| crystal | symmetry | system | measured | functional | result |
|---|---|---|---|---|---|
| Hf2Ta | P-3m1 | 1 GPa | - | DFT-r2SCAN | N(E) within ~0.2 eV of EF 1.197 states/eV per atom |
| In2GaAl3P6 | Cm | uniaxially strained by +1% along [010] | - | PET-OMat-S (machine-learned potential) | volume per atom 22.7 A^3/atom |
| cubic Laves phase SrPd2 | - | - | - | DFT-PBE | N(E) within ~0.2 eV of EF 0.464 states/eV per atom |
| SiIn | P6_3mc | - | - | PET-OMAD-S (machine-learned potential) | volume per atom 26.4 A^3/atom |
| In2GaAs3 | Imm2 | under +2.25% shear between [001] and [100] | - | DFT-PBE | calculated VBM–CBM gap 0.00 eV |
| Au2Bi2PNCl2 | R3m | 4.5 GPa | - | rVV10 | volume per atom 22.8 A^3/atom |
| InAg7S4 | C2/m | - | - | DFT (LDA) | volume per atom 21.8 A^3/atom |
| LaAu2Si2 | I4/mmm | -1.5% equibiaxial strain in (001) | - | MS2 | N(E) within ~0.2 eV of EF 0.249 states/eV per atom |
| Mg2Ti3O8 | P63mc | -1.5% uniaxial strain along [0001] | - | DFT-PBEsol | lattice constant a 5.920 Å; unit-cell parameter c 9.214 Å; calculated density 3.803 g/cm³; nearest-neighbor distance averaged over all atoms 1.944 Å; distance from magnesium to the closest atom in its first coordination shell 1.955 Å; longest Mg–neighbour distance in the first coordination sphere 2.094 Å |
| ferroelectric lithium tantalate | - | uniaxially strained by -1.5% along [11-20] | - | DFT-PBE | average electron effective mass 0.95 m₀ |
| CaIrO3 | Cmcm | - | a = 3.147, b = 9.869, c = 7.302 Å (298 K, diffraction, on the paper's own axes) | DFT-PBE | lattice constant a 3.209 Å; unit-cell edge length b 9.852 Å; unit-cell parameter c 7.356 Å; calculated density 8.005 g/cm³; nearest-neighbor distance averaged over all atoms 2.087 Å; distance from calcium to the closest atom in its first coordination shell 2.326 Å |
| Na2NiAs2 | Cmcm | - | - | MACE-MPA-0 (machine-learned potential) | lowest zone-centre optic mode frequency (negative when imaginary) 53.86 1/cm |